Task: estimate the GGA-PBEsol result for ZrFePd4 (F-43m).
Answer: volume 16 Å3/atom

Task: estimate the HSE06+D3 result for Hf3TiS2Se6 (C2).
Answer: volume 24 Å3/atom

Q: What does GGA-PBEsol give for PdIn2 (I4/mcm)?
A: The volume is 20 Å3/atom.

As measured, Mo3Pd2N (P4132) has a volume of 13.20 Å³/atom (diffraction).
Q: What does PET-MAD-S 1.6 (machine-learned potential) give for Mo3Pd2N (P4132)?
A: The volume is 13 Å3/atom.